First-principles data

PET-MAD-S 1.6+D3(BJ) (machine-learned potential) gives BCu2GaSe4 [I-4] a ΔH_f of -0.37 eV atom⁻¹. PET-OMat-S+D3(BJ) (machine-learned potential) gives an ultrathin sheet of S6Sn2Ti [C2/m] (1 ML) a ΔH_f of -0.70 eV atom⁻¹. PBEsol gives O8PbSn3 [Cmmm] a ΔH_f of -1.53 eV atom⁻¹. MACE-MPA-0 (machine-learned potential) predicts that PtCuSn2 [Pnnm] has a ΔH_f of -0.34 eV atom⁻¹. PBEsol predicts that As3Ga2In4P3 [Cm] has a ΔH_f of -0.23 eV atom⁻¹. PBE gives AlAsGa3P3 [R3m] (remark: doubtful: it includes the strain energy of another functional's geometry) a ΔH_f of -0.43 eV atom⁻¹. Measurements on BaCl2 (C23, Pnma) find a formation enthalpy of -859.8 kJ/mol (298 K). TPSS gives Fe2P-type barium chloride (remark: doubtful: it includes the strain energy of another functional's geometry) a ΔH_f of -2.59 eV atom⁻¹. MACE-MPA-0 (machine-learned potential) gives Ag5Co2Pd2Sn3 [P3m1] a ΔH_f of -0.01 eV atom⁻¹. MS2 predicts that Cu3Au-type TiZn3 (remark: doubtful: it includes the strain energy of another functional's geometry) has a ΔH_f of -0.21 eV atom⁻¹. PBEsol gives ordered SnS0.5Se0.5 [R-3m] a ΔH_f of -0.45 eV atom⁻¹. rev-vdW-DF2 predicts that an ultrathin sheet of Ge2SbScSe5 [P3m1] (1 ML) has a ΔH_f of -0.61 eV atom⁻¹. In the lab, GeSe (Pnma) shows a formation enthalpy of -50.3 kJ/mol (298.15 K, fluorine combustion calorimetry). MACE-MPA-0 (machine-learned potential) gives α-germanium selenide [Pnma] (remark: doubtful: it includes the strain energy of another functional's geometry) a ΔH_f of -0.23 eV atom⁻¹. rSCAN predicts that ordered PbS0.8Se0.2 [C2/m] (remark: doubtful: it includes the strain energy of another functional's geometry) has a ΔH_f of -0.67 eV atom⁻¹. PBEsol gives Ti2TaPd3Si3 [Amm2] a ΔH_f of -0.81 eV atom⁻¹. PBE+D3(BJ) predicts that an ultrathin sheet of NTe2TiZr [R3m] (1 ML) has a ΔH_f of -1.02 eV atom⁻¹. PET-OMat-S (machine-learned potential) predicts that Ga6N5P [P3m1] has a ΔH_f of -0.37 eV atom⁻¹. PBE predicts that Al5Ga3P7Sb [Cm] has a ΔH_f of -0.46 eV atom⁻¹. In experiments on ThN (Fm-3m), the formation enthalpy is -391.2 kJ/mol (298.15 K, National Bureau of Standards selected value). r²SCAN+rVV10 predicts that rock-salt ThN [Fm-3m] (remark: doubtful: it includes the strain energy of another functional's geometry) has a ΔH_f of -1.86 eV atom⁻¹. PET-MAD-S 1.6+D3(BJ) (machine-learned potential) predicts that Bi3SSbSe2Te3 [Cm] has a ΔH_f of -0.30 eV atom⁻¹. PBEsol gives Ca2SnO4 [Pbam] a ΔH_f of -2.58 eV atom⁻¹. r²SCAN+rVV10 gives STeW [R3m] (remark: doubtful: it includes the strain energy of another functional's geometry) a ΔH_f of -0.45 eV atom⁻¹. PET-OMat-S (machine-learned potential) predicts that AsAu4Ga2Li8P [Pm] has a ΔH_f of -0.54 eV atom⁻¹. PET-OMAD-S (machine-learned potential) predicts that AsGa2In2P3 [R3m] has a ΔH_f of -0.25 eV atom⁻¹. PBE+D3 predicts that In2MgSb [Cm] (remark: doubtful: it includes the strain energy of another functional's geometry) has a ΔH_f of -0.10 eV atom⁻¹. PBEsol gives CsLa2RbSi8 [C2] a ΔH_f of -0.18 eV atom⁻¹. When HfO2 (monoclinic, P21/c) is measured, the formation enthalpy is -1144.7 kJ/mol, or -3.9547 eV/atom (298 K). PW91 gives hafnium oxide (HfO2) [Pca21] (remark: doubtful: it includes the strain energy of another functional's geometry) a ΔH_f of -3.64 eV atom⁻¹. PBEsol gives Al2Se2Te2Zn [C2] a ΔH_f of -0.58 eV atom⁻¹. As measured, TiSi (Pnma) has a formation enthalpy of -39.2 kcal/mol, or -0.85 eV/atom (298 K). LDA gives B27 titanium monosilicide (remark: doubtful: it includes the strain energy of another functional's geometry) a ΔH_f of -0.85 eV atom⁻¹. PBE+D3(BJ) predicts that an ultrathin sheet of InSbTe3 [R3m] (1 ML) has a ΔH_f of -0.10 eV atom⁻¹. PBEsol predicts that rubidium hexaiodostannate (Rb2SnI6) [Fm-3m] has a ΔH_f of -1.07 eV atom⁻¹. SevenNet-l3i5 (machine-learned potential) predicts that spinel cadmium stannate has a ΔH_f of -1.22 eV atom⁻¹. PBEsol gives Al3C5Ta3 [Cm] a ΔH_f of -0.13 eV atom⁻¹.